DFT results

When Mg4O5V (C2/m) (temperature: 300) is calculated with Boltzmann equation in r2SCAN+U, the mean relative phonon linewidth at room temperature (r2SCAN+U) is 0.7 % and the off-diagonal share of the phonon thermal conductivity at room temperature in an r2SCAN+U BTE calculation is 1.84 %. When TlAgPbAs2S5 (P-1) is calculated with r2SCANh, the net magnetic moment μ is 0.0 Bohr magnetons per atom. We ran HSE06 on K2LiAlAs2 (Ibam) (temperature: 300) and found that its maximum directional lattice thermal conductivity κ_lat at room temperature (BTE with HSE06 force constants) is 4.32 W/m·K, its orientation-averaged phonon thermal conductivity at room temperature excluding phonon-isotope scattering (BTE with the HSE06 hybrid functional) is 2.99 W/m·K, its four-phonon scattering rate normalized to the total rate for heat-carrying phonons at room temperature (BTE at the HSE06 level) is 13.0 %, its phonon mean free path at 50% cumulative lattice thermal conductivity at room temperature (BTE, HSE06) is 19.0 nm, its phonon thermal conductivity along a at room temperature from the BTE with HSE06 force constants is 3.18 W/m·K and its b-axis lattice thermal conductivity at room temperature (HSE06, phonon BTE) is 1.36 W/m·K. When Mo2Ti2V (I4/mmm) is calculated with r2SCAN+rVV10, the hyperbolic window width ΔE is 0.00 eV, the chroma C* is 4, the lightness L* is 81, the CIE a* is 1, the b* (yellowness/blueness) is 4 and the lowest principal plasma energy is 3.04 eV. We ran r2SCAN+U, with HSE06's ε∞ on cryolite-type F6Na3Ti and found that its highest zone-centre phonon wavenumber with the longitudinal-optical (LO) correction is 606 1/cm and its static birefringence Δn(0) is 1.734. When BaMgO2 (P3_121) (temperature: 300, mass of: Mg, mass: 137.0) is calculated with Boltzmann equation in r2SCAN, with Mg's mass set to 137, the off-diagonal share of the phonon thermal conductivity at room temperature from r2SCAN Boltzmann transport with one atomic species assigned a different mass is 6.19 %, the four-phonon scattering fraction for heat-carrying modes at room temperature from the Boltzmann transport equation with r2SCAN and an altered atomic mass for one element is 6.2 %, the κ-weighted median phonon MFP at room temperature with mass substitution on one element (Boltzmann transport, r2SCAN meta-GGA) is 50.4 nm, the r2SCAN phonon thermal conductivity in the a direction at room temperature from Boltzmann transport theory with one element's mass artificially altered is 3.37 W/m·K, the r2SCAN lattice thermal conductivity κ_lat in the b direction at room temperature from the Boltzmann transport equation with one element's mass altered is 3.37 W/m·K and the c-axis lattice thermal conductivity at room temperature from the Boltzmann transport equation in r2SCAN with the atomic mass of one element altered is 4.33 W/m·K. We ran HSE06 with spin-orbit coupling where it matters, at 300 K on In2S4Te (I4/m) and found that its hole density-of-states effective mass (HSE06) is 5.70 mₑ and its HSE06 electron DOS mass is 0.82 mₑ. We ran HSE06 on Mg6O8Si (Fm-3m) and found that its computed electronic band gap is 6.8 eV. When Na2SiTe4Zn (I-42m) is calculated with Boltzmann equation in r2SCAN+rVV10, the ratio of coherence conductivity κc to total lattice thermal conductivity κL at room temperature (BTE with the r2SCAN functional) is 18.66 %, the r2SCAN+rVV10 anisotropy ratio (max/min) of the lattice thermal conductivity at room temperature is 2.73, the minimum over directions of the lattice thermal conductivity (LTC) at room temperature using r²SCAN with a dispersion correction is 0.45 W/m·K, the mode-averaged phonon linewidth normalized by frequency at room temperature in r2SCAN with van der Waals corrections is 7.4 % and the Tr(κL)/3 at room temperature from DFT (r2SCAN) and the Boltzmann transport equation is 0.70 W/m·K. We ran HSE06 on Ag2BeSe4Si (I-4) and found that its net magnetic moment μ is 0.0 Bohr magnetons per atom. When MgN5Ti4 (I4/m) is calculated with r2SCAN, the shear modulus G is 205 GPa and the Young's modulus E is 491 GPa. When As2BaIn2 (P2/m) (temperature: 300, bands: hse06, carriers: electrons, doping: 18) is calculated with strained cells' stresses (r2SCAN), the longitudinal elastic constant supplied to AMSET is 84 GPa. When chalcopyrite copper aluminium disulphide is calculated with r2SCANh, the static k value is 8. Experiment gives it a static permittivity of 7.78 (average over crystal directions). We ran r2SCAN on AlN2Ti4 (Cmcm) and found that its formation energy is -1.3 eV/atom. When CuGeZr (Pnma) is calculated with r2SCAN, the line resistivity at 8 nm linewidth and 300 K (square cross-section, r2SCAN with any spin-orbit coupling correction) is 37.0 μΩ cm, the Drude momentum relaxation time of electrons at room temperature in r2SCAN, with any spin-orbit coupling correction included is 14.4 fs, the ρph(77 K) from Ziman's formula (r2SCAN, with any SOC correction) is 5.07 μΩ cm, the Drude plasma energy at the r2SCAN level, with any correction for the spin-orbit interaction is 3.14 eV, the temperature coefficient of the phonon-limited resistivity at room temperature (r2SCAN, with any spin-orbit correction) is 0.364 % per K and the ρ_max/ρ_min over crystal directions is 2.03. We ran r2SCAN+D4 on As4GeTe7 (P-3m1) and found that its mass density is 6.26 g/cm³ and its E_hull (compound itself excluded from the hull) is 27 meV/atom. When GaMg7 (P4/mmm) is calculated with r2SCAN+rVV10, the mass density is 2.33 g/cm³, the E_hull (compound itself excluded from the hull) is 51 meV/atom, the E_coh per atom is 1.98 eV/atom and the density of states at the Fermi level is 0.36 per eV per atom. When O3SnZr (R3m) (temperature: 900, bands: hse06, carriers: holes, doping: 19) is calculated with phonons at Γ and the response to a field (r2SCAN), the static dielectric constant εs (AMSET input) is 22.7 and the effective polar optical phonon energy is 71 meV. We ran r2SCAN on BO6Sc3 (Cmc2_1) and found that its phonon mean free path at which the normalized cumulative κL reaches 0.5 (BTE with r2SCAN, T = 300 K) is 28.3 nm, its Tr(κL)/3 of the isotopically pure material at room temperature (BTE, r2SCAN functional) is 5.94 W/m·K and its 4-phonon to total scattering rate ratio for heat-carrying modes (phonon BTE, r2SCAN, 300 K) is 6.0 %. When Bi2S2Te (R3m) is calculated with r2SCAN+rVV10, the largest principal value of the r2SCAN BTE lattice thermal conductivity tensor at room temperature is 2.12 W/m·K. When sulvanite-type copper tantalum telluride is calculated with harmonic phonons in HSE06 (as a correction to r2SCAN's), the per-axis RMS thermal displacement of Te atoms at 298 K from HSE06 is 0.1093 angstrom and the average vibrational frequency of Te (HSE06) is 120 1/cm. When GaInO3 II is calculated with an independent-particle absorption spectrum (r2SCAN+rVV10, shifted to HSE06's gap), the computed absorption onset offset E_onset − Eg is 0.26 eV, the birefringence Δn at 589 nm is 0.016 and the index of refraction at 589 nm is 1.98. We ran HSE06 on Bi2ILaO4 (P4/mmm) and found that its computed Eg^dir is 2.42 eV, its mass density is 7.96 g/cm³ and its E_hull (compound itself excluded from the hull) is -50 meV/atom. We ran r2SCAN on LiNi2Si (Fm-3m) and found that its shear modulus G is 70 GPa and its Young's modulus E is 183 GPa.